DFT results

* Ge1 Se1 Sn1 Te1 (R3m, #160): mBJ electron effective mass 0.26 electron masses
* Au2 Cr1 O2 (P-3m1, #164), -0.5% equibiaxial strain in (0001): DFT-r2SCAN spin polarisation near the Fermi level 85.90 %, largest spin moment on one atom 2.403 μB, energy relative to the unstrained cell 0.628 meV/atom, mean in-plane stress, positive in tension -1.527 GPa
* AgRhS2 (R-3m): SevenNet-l3i5 (machine-learned potential) volume 20.0 Å³ per atom
* Ta2GaC MAX phase (P63/mmc), +2.4% uniaxial strain along [1-100], other dimensions held: DFT-HSE06 lowest optical phonon at the zone centre (negative if imaginary) 61.47 cm⁻¹
* hexagonal MnPtGa (P63/mmc, #194): MS0 formation energy -0.64 eV per atom
* Al1 Ca1 Mg1 Pt2 (I-4m2, #119): SevenNet-0 (machine-learned potential) bulk modulus 100 GPa
* As3 Cs2 Mg4 Na2 Sb1 (I4mm, #107), -1.2% equibiaxial strain in (001): PET-OMAD-S (machine-learned potential) volume 29.5 Å³ per atom
* Hf4ZrS9Te (P3m1), +3% uniaxial strain along [11-20], other dimensions held: rVV10 density of states within about 0.4 eV of the Fermi level 0.226 states/eV per atom, energy relative to the unstrained cell 7.562 meV/atom, uniaxial stress, positive in tension 3.425 GPa
* L10 AuCu: DFT-r2SCAN density of states within about 0.2 eV of the Fermi level 0.289 states/eV per atom, mean Fermi velocity 9.869 10⁵ m/s
* Al3 P4 Tl1 (P3m1, #156): DFT (LDA) formation energy -0.39 eV per atom
* PtAu3 (Pmmm): LDA (VWN) density of states within about 0.2 eV of the Fermi level 0.385 states/eV per atom, mean Fermi velocity 7.430 10⁵ m/s
* Pb3 Se2 Te2 Zn1 (Amm2, #38): r²SCAN+rVV10 (remark: doubtful) electron effective mass 0.18 electron masses
* Al1 Hf2 Si2 (C2/m, #12): vdW-DF-cx density of states within about 0.4 eV of the Fermi level 0.407 states/eV per atom
* Al2 Co1 (P4/mmm, #123): DFT-PBEsol transverse speed of sound in a polycrystal 4.296 km/s, elastic Debye temperature 581.5 K
* ZnPSe (Pmn21): DFT-PBEsol phonon-limited resistivity at 300 K 40.8 μΩ cm
* Cs2TlCl3 (Immm): DFT-HSE06 elastic Debye temperature 124.5 K
* MgO (R3m), on the lattice of ZnO: DFT-PBEsol calculated band gap 3.59 eV; vs lab value: unstrained MgO (rock salt, Fm-3m): band gap 7.83 eV
* Nb3Te2 (I4/mmm), +2% biaxial strain in the (001) plane, other dimensions held: HSE06+D3(BJ) (remark: doubtful) energy relative to the unstrained cell 18.12 meV/atom
* Au1 Ta1 (P4/nmm, #129), +1.2% strain applied along the [100] axis: DFT-HSE06 volume 17.7 Å³ per atom
* Cs1 P1 S1 Se2 (Immm, #71), +0.8% strain applied along the [100] axis: DFT-HSE06 volume 36.1 Å³ per atom
* Ag1 La1 Te1 (P4/nmm, #129): DFT-HSE06 volume 29.8 Å³ per atom
* Mg1 Se2 Sn1 (P63mc, #186), +1.6% strain applied along the [1-100] axis: BEEF-vdW calculated smallest direct gap 1.542 eV
* Cu1 Mo1 Ti1 (P4/nmm, #129): AM05 volume 14.2 Å³ per atom
* Sc2GeC (R3m): DFT-HSE06 (remark: without LO-TO splitting) highest zone-center phonon 565 cm⁻¹
* FrNa3I4 (Cmmm): PET-MAD-S 1.6 (machine-learned potential) formation energy -1.58 eV per atom
* F1 Sc1 Se1 (C2/m, #12): HSE06+D3(BJ) calculated band gap 2.57 eV
* defect chalcopyrite HgAl2Se4: DFT-PBEsol volume 25.3 Å³ per atom; vs lab value: volume 24.99 Å³/atom (diffraction)
* P1 Sc2 Se1 (R3m, #160): DFT-PBEsol volume 19.1 Å³ per atom
* WRh3 (P63/mmc): DFT (LDA) formation energy -0.31 eV per atom
* Cd4 Se1 Sn1 Te4 (R3m, #160): DFT-PBEsol (remark: doubtful) hole mass (harmonic mean over directions) 0.319 m_e
* Cs2TaOF5 (I4mm): MACE-MPA-0 (machine-learned potential) shear modulus (Hill average) 3.18 GPa, Young's modulus (Hill average) 8.75 GPa, elastic constant C11 14.04 GPa, elastic constant C12 10.53 GPa, elastic constant C13 9.49 GPa, elastic constant C33 20.75 GPa
* As1 Cu2 P1 Si2 Ta2 (P4mm, #99), constrained to the Zr2Cu2Si2AsP lattice: HISS+SOC calculated band gap 0.00 eV